[LDA] SnO2 (stannic oxide) (space group P-3m1): computed direct band gap = 2.151 eV; vs expt.: SnO2 (P42/mnm): band gap = 3.6 eV (bulk)
[GLLB-SC] Ga2BP3 (space group Imm2), under 5 GPa: computed direct band gap = 1.671 eV
[HSE06] Ti2HfPb3O9 (space group P4mm): computed direct band gap = 3.891 eV
[HSE06] PbSiCS, free-standing 2D crystal: computed direct band gap = 1.219 eV
[PBE] Ca6PAsCl6 (space group P4/mmm): computed direct band gap = 1.826 eV
[PBEsol] ScTaO4 (scandium orthotantalate) (space group P-4m2), under 5 GPa: computed direct band gap = 3.111 eV
[HSE03] Sn3HfS8 (space group P-4m2), under 3 GPa: computed direct band gap = 0.167 eV
[PBE0] ringwoodite (dimagnesium silicate): computed direct band gap = 7.398 eV; vs expt.: Mg2SiO4 (Pnma): optical gap = 8.4 eV (optical absorption and reflectivity)
[LDA] Bi2Sb2Se3STe2 (space group Pm), shear strain of +1.5% between the [100] and [010] directions: computed direct band gap = 0.355 eV
[GW (G0W0@PBE)] GaSbN2 (space group P3m1), under 0.5 GPa: computed direct band gap = 0.999 eV
[PBEsol0] ordered In0.4Ga0.6P (space group R3m), under 2 GPa: computed direct band gap = 2.360 eV; vs expt.: In0.4Ga0.6P (alloy, F-43m): optical gap = 1.85 eV (continuous film 3-3.5 nm thick on GaP(111), ion-implanted and annealed, light absorption edge extrapolation)
[GW (G0W0@PBE)] MoWS2Se2 (space group Cm), [010] axis strained by +1.6%, remaining dimensions unchanged: computed direct band gap = 1.722 eV; vs expt.: MoWS2Se2 (alloy, P63/mmc): optical gap = 1.74 eV (nanostructure, UV-Vis absorbance)